With HSE06, we obtain for Ca2N3V in C2/c a calculated minimum direct band gap of 2.82 eV.
With HSE06, we obtain for CF4 phase II a calculated minimum direct band gap of 11.79 eV.
With r2SCANh, we obtain for Ca(N3)2 in Fddd a calculated minimum direct band gap of 4.68 eV, a density of 2.24 g/cm3 and an energy relative to the most stable decomposition products of 106 meV/atom. As measured, it has a density of 2.2 g/cm³.
With HSE06, we obtain for LaO9SbTa2 in Cmcm a calculated minimum direct band gap of 4.63 eV.
Calculations on Sn2Sb2Te4S in P-3m1 with HSE06 yield a calculated minimum direct band gap of 0.57 eV, a density of 5.98 g/cm3 and an energy relative to the most stable decomposition products of 31 meV/atom.
With HSE06, we obtain for Bi5Nb3O15 in Pnc2 a calculated minimum direct band gap of 2.56 eV.
With HSE06, we obtain for MgGeO3 in Pbca a calculated minimum direct band gap of 5.03 eV, a density of 4.25 g/cm3 and an energy relative to the most stable decomposition products of -14 meV/atom. As measured, it has an optical gap of 5.68 eV (polycrystal, 295 K, diffuse reflectance). As measured, MgGeO3 (ilmenite, R-3) has a density of 4.97 g/cm³.
Calculations on CdMg3O4 in Cmmm with HSE06 yield a calculated minimum direct band gap of 4.26 eV, a density of 5.01 g/cm3 and an energy relative to the most stable decomposition products of 76 meV/atom.
Calculations on defect chalcopyrite CdAl2Te4 in I-4 with r2SCAN+rVV10 yield a calculated minimum direct band gap of 2.22 eV.
With HSE06, we obtain for Cu2SeSnTe3Zn in P1 a calculated minimum direct band gap of 0.70 eV.
Calculations on α-NbO2 in I41/a with HSE06 yield a calculated minimum direct band gap of 1.60 eV, a density of 5.94 g/cm3 and an energy relative to the most stable decomposition products of -11 meV/atom. As measured, NbO2 (I41/a) has a density of 5.9 g/cm³ (single crystal, 293 K).
With HSE06, we obtain for O5STe in P-1 a calculated minimum direct band gap of 4.91 eV.
With HSE06, we obtain for Ga2Te3 in Cc a calculated minimum direct band gap of 1.54 eV.
Calculations on BiCaLaO6Sr in Pc with r2SCANh yield a calculated minimum direct band gap of 4.13 eV, a calculated band gap including spin-orbit coupling of 3.92 eV, a density of 6.42 g/cm3 and an energy relative to the most stable decomposition products of -25 meV/atom.
With HSE06, we obtain for Cd3Nb6O11 in P-3m1 a calculated minimum direct band gap of 1.55 eV.
Calculations on KNbO6W in Ima2 with r2SCAN yield a calculated minimum direct band gap of 3.66 eV.
With HSE06, we obtain for HgMgP4Sn2 in I-4 a calculated minimum direct band gap of 1.35 eV.
With HSE06, we obtain for BaSrZnWO6 in F-43m a calculated minimum direct band gap of 4.65 eV, a density of 7.29 g/cm3 and an energy relative to the most stable decomposition products of 16 meV/atom. Experimentally, BaSrZnWO6 (Fm-3m) has a band gap of 3.5 eV (powder, 295 K, diffuse reflectance).
With r2SCAN+rVV10, we obtain for InKTe2 in I4/mcm a calculated minimum direct band gap of 1.53 eV.
With HSE06, we obtain for Ca3F2Nb4O12 in R-3m a calculated minimum direct band gap of 4.61 eV, a density of 4.26 g/cm3 and an energy relative to the most stable decomposition products of 31 meV/atom.
Calculations on PtGeSe in Pca21 with HSE06 yield a calculated minimum direct band gap of 1.54 eV.
With HSE06, we obtain for PbSi3O8 in P3221 a calculated minimum direct band gap of 4.04 eV, a density of 4.02 g/cm3 and an energy relative to the most stable decomposition products of 114 meV/atom.
With HSE06, we obtain for monoclinic HfO2 a calculated minimum direct band gap of 5.77 eV. Experiment gives HfO2 (P21/c) a smallest direct gap of 5.61 eV (monoclinic, powder, 300 K, diffuse reflectance).
With r2SCANh, we obtain for MgS2Zn in Pna2_1 a calculated minimum direct band gap of 4.11 eV, a density of 3.02 g/cm3 and an energy relative to the most stable decomposition products of 22 meV/atom.